Computed values

formula; symmetry; system; theory; remark; result; measured
cyclododecasulfur (sulfur); -; -3% (001) biaxial strain; HSE06+D3(BJ); -; calculated smallest direct gap 3.236 eV; -
Sr2CdO2I2; C2/m; at the lattice parameters of Sr2ZnO2I2; DFT (PBEsol); -; calculated band gap 3.04 eV; -
CdZrF6 (cadmium hexafluorozirconate); R-3; -; HSE06 hybrid DFT; -; calculated band gap 8.17 eV; -
Ag3In2Sn3; R-3m; -; DFT (PBEsol); -; calculated band gap 0.00 eV; -
BaIrRh2In4; R-3m; +1.5% biaxial strain in the (11-20) plane; HSE06 hybrid DFT; -; "density of states within about 0.2 eV of the Fermi level 0.418 states/eV per atom; energy relative to the unstrained cell 3.989 meV/atom; mean in-plane stress, positive in tension 1.809 GPa"; -
CHN5Te3; Cc; -; DFT (PBEsol); doubtful: it includes the strain energy of another functional's geometry; energy of formation 0.44 eV per atom; -
Mg2AlBiO6; R3; -; r²SCAN+rVV10; doubtful; hole mass (harmonic mean over directions) 2.119 m_e; -
LuPt5As; P4/mmm; -; HSE06 hybrid DFT; -; calculated band gap 0.00 eV; -
MnNiAl2; P4/mmm; -; DFT (PBEsol); without LO-TO splitting; top optical phonon 343 cm⁻¹; -
C8H12Cl4N4O2V2; P-1; at 1 GPa; r²SCAN+rVV10; -; volume 11.8 Å³ per atom; C8H12Cl4N4O2V2 (P-1) at ambient pressure: volume 13.76 Å³/atom (120 K, diffraction)
CdGaSbS; R3m; +1.5% biaxial strain in the (11-20) plane; SevenNet-l3i5+D3(BJ) (machine-learned potential); -; "energy relative to the unstrained cell 2.637 meV/atom; mean in-plane stress, positive in tension 1.054 GPa"; -
Cs2PbF2Br4; I4/mmm; -; PBEsol+D3; -; calculated smallest direct gap 0.441 eV; -
VPd6Au2; C2/m; shear strain of +3% between the [001] and [010] directions; r2SCAN meta-GGA; -; "mean distance to the nearest neighbour 2.736 Å; shortest distance from V to its first shell of neighbours 2.716 Å; longest distance from V to its first shell of neighbours 2.827 Å"; -
Co (cobalt); R-3m; -; r2SCAN meta-GGA; -; net moment 1.78 μB per atom; Co (hcp, P63/mmc): saturation moment per atom 1.7 μB
MgZn4Se2Te3; R3m; -; PBEsol+D3; -; hole mass (harmonic mean over directions) 0.251 m_e; -
Bi2LaAlO6; P4/mmm; -; SevenNet-0 (machine-learned potential); -; volume 14.5 Å³ per atom; -
Al2GaPAs2; Imm2; -; GFN1-xTB (tight binding); -; volume 22.1 Å³ per atom; -
LaPtPb2Si; I4mm; -1.2% axial strain in the [110] direction; HSE06 hybrid DFT; -; calculated band gap 0.00 eV; -
Ba2FeF6; I4/mmm; ferromagnetic; r²SCAN-L; -; net moment 0.44 μB per atom; -
TiPdNiAl; P-6m2; +2% (10-10) biaxial strain; PET-OMat-S (machine-learned potential); -; volume 15.1 Å³ per atom; -
CsRbLi2Br4; Imm2; +1.2% shear strain between [100] and [010]; optPBE-vdW; -; calculated band gap 4.29 eV; -
MgHfN2; I41/amd; -; r2SCAN meta-GGA; -; "lattice constant a 4.406 Å; lattice constant c 9.118 Å; density 8.662 g/cm³; mean distance to the nearest neighbour 2.190 Å"; -
Fe8S4TeSe3; I4mm; +3.6% axial strain along [100] at fixed cross-section; r²SCAN+D3(BJ); -; "density of states within about 0.4 eV of the Fermi level 0.628 states/eV per atom; energy relative to the unstrained cell 9.410 meV/atom; uniaxial stress, positive in tension 5.020 GPa"; -
La3YAu4Pb4; C2/m; -; optB86b-vdW; -; density of states within about 0.4 eV of the Fermi level 0.455 states/eV per atom; -